First-principles data

| Crystal | Symmetry | Case | Method | Volume [Å³/atom] | experiment |
|---|---|---|---|---|---|
| monoclinic Pd3Co2In2 | C2/m, No. 12 | -3% (100) biaxial strain | PET-OMat-S (machine-learned potential) | 15.3 | - |
| tetragonal barium zinc oxide (BaZnO2) | P4/nmm, No. 129 | - | rigid-ion Morse (force field) | 14.8 | BaZnO2 (P3121): volume 17.00 Å³/atom (diffraction) |
| orthorhombic MgV2O5 | Cmcm, No. 63 | -2.4% uniaxial strain parallel to [001] | r²SCAN | 12.5 | - |
| tetragonal Cs2KWBrCl5 | I4mm, No. 107 | - | SevenNet-l3i5 (machine-learned potential) | 34.1 | - |